Computed values

Crystal; Space group; System; Functional; Remark; Bulk modulus B0 [GPa]; experiment
Ca2MoWO8; I-4; -; PET-OMAD-S (machine-learned potential); -; 82; -
rhombohedral Sb₄C₃; R3̄m; -; PET-OMAD-S (machine-learned potential); -; 56; -
rock-salt potassium hydride; -; -; GGA-PBE; -; 14; bulk modulus = 15.6 GPa (powder, high-pressure X-ray diffraction)
TaIr2Al; P4/mmm; -; GGA-PBEsol; -; 273; -
TiS; P4/nmm; on the lattice of ZrS; GFN1-xTB (tight binding); doubtful; 44; -
cubic Li₂AuSn; F4̄3m; at 16 GPa; PET-OMAD-S (machine-learned potential); -; 137; -
tetragonal TaRuGe; P4/nmm; -; GGA-PBEsol; -; 202; -
cubic aluminum; Fm3̄m; -; GGA-PBEsol; -; 83; bulk modulus = 75.2 GPa
cubic Ti₃NbC₄; Pm3̄m; -; PET-OMAD-S (machine-learned potential); -; 250; -
KLuS2; R-3m; -; GGA-PBEsol; -; 49; -
cubic LiInSi; F4̄3m; -; GGA-PBEsol; -; 55; -
zincblende magnesium sulphide; -; -; GGA-PBEsol; -; 58; MgS (Fm-3m): bulk modulus = 78.9 GPa (powder, high-pressure equation of state)